Computed values

| Crystal | Space group | Case | Method | Result | lab value |
|---|---|---|---|---|---|
| trigonal TiSSe | P3m1, #156 | two-dimensional structure, 2-layer slab | PBE+D3(BJ) | density of electronic states g(E) within roughly 0.2 eV on either side of the Fermi level 0.242 states/eV per atom | - |
| tetragonal cesium tin(IV) chloride | I4/mmm, #139 | - | PET-OMAD-S (machine-learned potential) | atomic volume 30.8 A^3/atom | Cs2SnCl6 (Fm-3m): volume 30.78 Å³/atom (diffraction) |
| monoclinic cobalt aluminide | C2/m, #12 | (001) surface plane, 7.8 Å thick film | GGA-PBEsol | surface energy 2.17 J/m2 | - |
| monoclinic GST-225 | Cm, #8 | - | MACE-MPA-0 (machine-learned potential) | enthalpy of formation -0.10 eV atom⁻¹ | Ge2Sb2Te5 (layered tetradymite-like, P-3m1): formation enthalpy -96.16 kJ/mol (298 K, silver-saturated, extrapolated from 455-505 K, EMF of galvanic cells) |